## 2H-MoTe₂
DFT-LDA results
volume: 24.1 Å³ per atom
experimental value: volume 24.96 Å³/atom (diffraction)

## monoclinic Y₄Pb₃Si₅ (space group C2)
DFT (r2SCAN) results
volume: 24.3 Å³ per atom

## orthorhombic Cu₂Au₃Sn (space group Cmmm)
hybrid DFT (HSE06) results
computed band gap: 0.00 eV

## hexagonal ZrNi₂Sn (space group P6₃/mmc)
DFT-LDA results
density of states within about 0.2 eV of the Fermi level: 0.701 states/eV per atom

## Ag4HgGe2Te7 (space group Cc)
MACE-MPA-0+D3(BJ) (machine-learned potential) results
formation energy: -0.01 eV per atom

## monoclinic BaCuIn (space group C2/m)
PET-OMat-S (machine-learned potential) results
shear modulus (Hill average): 16.02 GPa
Young's modulus (Hill average): 41.25 GPa
Poisson's ratio (Hill average): 0.288
longitudinal speed of sound in a polycrystal: 3.000 km/s
transverse speed of sound in a polycrystal: 1.638 km/s
elastic Debye temperature: 176.5 K

## Ga2TeSe (space group P-3m1), P-3m1 order with 17% unlike pairs
MACE-MPA-0+D3(BJ) (machine-learned potential) results
shear modulus (Hill average): 19.06 GPa
Young's modulus (Hill average): 47.94 GPa
highest zone-centre vibration of the computed cell: 271.1 cm⁻¹
energy relative to the P63mc order: -0.489 meV/atom
Poisson's ratio (Hill average): 0.258

## monoclinic Lu₂ScAlO₆ (space group C2/m), +3% uniaxial strain parallel to [010]
DD-r2SCANH results
computed band gap: 6.56 eV